Computed values

| compound | symmetry | system | functional | result | expt. |
|---|---|---|---|---|---|
| Rh3Te4 | Fd-3m, no. 227 | - | DFT-PBE | V/N 24 Å³/atom | - |
| delafossite AgAlO2 | R-3m | - | DFT-r2SCAN | calculated bandgap 1.8 eV | band gap = 3.2 eV (3-layer polytype, powder, diffuse reflectance) |
| YZr2CuGa2 | Cmcm, no. 63 | no spin | DFT-r2SCAN | modulus of rigidity 47 GPa; Young modulus 122 GPa | - |
| Si2N3H | Cmc2_1, no. 36 | - | DD-r²SCANH | Eg^dir − Eg (DD-r2SCANH) 0.20 eV | - |